| Crystal | Space group | System | Theory | Remark | Result | expt. |
|---|---|---|---|---|---|---|
| YPtBi | F-43m | - | PBEsol | - | V/N 24.5 Å3/atom | - |
| ordered In0.5Al1.5O3 | R3 | +1.5% biaxial strain in the (10-10) plane, other dimensions held | PBEsol | - | CBM effective mass 0.33 m_0 | - |
| LiAlSe2 | R-3m | - | optB88-vdW | - | CBM effective mass 0.41 m_0 | - |
| GaAl2B3N6 | Cm | +1.5% uniaxial strain along [010], other dimensions held | PBE+D3(BJ) | - | theoretical direct gap E_g,dir 2.143 eV | - |
| CoNi2Si6 | Immm | -1% uniaxial strain along [010] | r2SCAN | - | D(E) averaged from about 0.2 eV below to about 0.2 eV above E_F 0.127 states/eV per atom; strain energy 0.486 meV per atom; stress along the uniaxial loading direction (positive for tension) -1.359 GPa | - |
| halite (NaCl) | - | - | PBEsol+SOC | - | bulk elastic modulus 26 GPa | bulk modulus = 26.6 GPa (4.2 K) |
| ordered Ba0.5Ca0.5ZrO3 | Imm2 | - | MACE-MPA-0 (machine-learned potential) | - | E_form -3.36 eV atom⁻¹ | - |
| A15 Nb3Pb | Pm-3n | - | PBE | - | D(E) averaged from about 0.2 eV below to about 0.2 eV above E_F 1.367 states/eV per atom | - |
| VS2 | P-3m1 | on the lattice of HfS2 | PBEsol | - | DOS at the Fermi level 0.688 states/eV per atom; average v_F 1.334 10⁵ m/s; spin polarisation near the Fermi level 84.55 %; largest local spin magnetic moment μ_spin 1.124 Bohr magnetons | - |
| MnPtPdNi | Pmmm | +5.4% shear strain between [001] and [100] | SevenNet-0 (machine-learned potential) | - | strain energy 8.899 meV per atom; τ_shear 3.852 GPa | - |
| AsI3 | R-3 | -1% uniaxial strain along [1-100] | PET-MAD-S 1.6+D3(BJ) (machine-learned potential) | - | strain energy 0.258 meV per atom; stress along the uniaxial loading direction (positive for tension) -0.236 GPa | - |
| willemite-II Si3N4 | - | - | vdW-DF-cx | - | V/N 9.8 Å3/atom | Si3N4 (P63/m): volume = 10.39 Å³/atom (150 K, diffraction) |
| GeF2 | Pnma | - | PET-OMAD-S (machine-learned potential) | - | V/N 15.2 Å3/atom | GeF2 (P212121): volume = 16.73 Å³/atom (diffraction) |
| ReSeTe | P-3m1 | - | rVV10 | - | elastic constant C13 19.68 GPa; elastic constant C33 56.31 GPa; elastic constant C44 13.03 GPa; largest local spin magnetic moment μ_spin 0.538 Bohr magnetons; Poisson's ratio (Hill) 0.364 | - |
| TiMo3Te8 | P-6m2 | - | rVV10 | - | elastic constant C33 44.95 GPa; elastic constant C44 13.49 GPa | - |
| ZnF2 | Pnma | at 2.5 GPa | PBEsol | - | theoretical band gap 3.68 eV | ZnF2 (P42/mnm) at ambient pressure: band gap = 7.0 eV |
| Sn4S2SeTe | C2/m | +1% biaxial strain in the (100) plane, other dimensions held | PET-OMat-S (machine-learned potential) | - | strain energy 1.859 meV per atom; average in-plane stress (σ_xx + σ_yy)/2 (tensile > 0) 1.044 GPa | - |
| FeNi | R-3m | - | rVV10 | - | net magnetization 1.53 μ_B/atom | FeNi (alloy, Fm-3m): saturation moment per atom = 1.64 μB (magnetic induction) |
| zinc-blende AlAs | - | -3% uniaxial strain along [111] | PBE | without LO-TO splitting | top zone-centre optical mode 358 cm^-1 | unstrained AlAs (zinc blende, F-43m): highest zone-centre phonon = 363 cm⁻¹ (Raman) |
| B1 VC | - | -0.8% biaxial strain in the (001) plane | PBEsol | - | D(E) averaged from about 0.2 eV below to about 0.2 eV above E_F 0.541 states/eV per atom; average v_F 4.811 10⁵ m/s; strain energy 3.274 meV per atom; average in-plane stress (σ_xx + σ_yy)/2 (tensile > 0) -6.529 GPa | - |
| ordered Hf0.25Zr0.25Ti0.5Ge0.5Si1.5 | C2 | - | PBEsol | - | D(E) averaged from about 0.4 eV below to about 0.4 eV above E_F 0.353 states/eV per atom | - |
| SnCuO2 | P4/nmm | - | LDA | - | D(E) averaged from about 0.2 eV below to about 0.2 eV above E_F 0.364 states/eV per atom | - |
| CuGaW2O8 | P2 | -0.75% biaxial strain in the (100) plane | PBEsol | doubtful | directionally averaged hole effective mass (harmonic mean) 1.810 m_0 | - |
| ordered AlTe0.25Se0.375S0.375 | Cm | -2.25% biaxial strain in the (100) plane | r²SCAN+D3(BJ) | - | directionally averaged hole effective mass (harmonic mean) 0.362 m_0; strain energy 10.15 meV per atom; average in-plane stress (σ_xx + σ_yy)/2 (tensile > 0) -2.928 GPa | - |
| BaZrPI | R3m | -0.8% biaxial strain in the (10-10) plane | PBEsol | - | strain energy 0.789 meV per atom; average in-plane stress (σ_xx + σ_yy)/2 (tensile > 0) -0.563 GPa | - |
| NiAg | R-3m | - | EAM (force field) | - | elastic constant C44 33.45 GPa | - |
| WTi2VO8 | C222 | +3.6% uniaxial strain along [010] | SevenNet-0 (machine-learned potential) | doubtful: it relaxed to a cell whose proportions differ from the given one's by over 8% | V/N 12.5 Å3/atom | - |
| ordered ZnS0.25Se0.75 | Pmm2 | - | optB88-vdW | - | V/N 20.4 Å3/atom | - |
| Cd7Pb | P4/mmm | - | PBE | - | V/N 23.2 Å3/atom | - |
| Sb7GaAs8 | Pm | on the lattice of In7GaAs8 | LDA | - | mean nearest-neighbor separation 2.652 Å; average distance from the Sb site to its 4 nearest neighbors 2.842 Å | - |
| Be2Mn | P63/mmc | -0.8% biaxial strain in the (0001) plane | PET-MAD-S 1.6 (machine-learned potential) | - | strain energy 1.511 meV per atom; average in-plane stress (σ_xx + σ_yy)/2 (tensile > 0) -3.713 GPa | - |
| SrRuO3 | I4/mcm | - | WC | doubtful: it includes the strain energy of another functional's geometry | ΔE relative to Cmcm -27.01 meV per atom | - |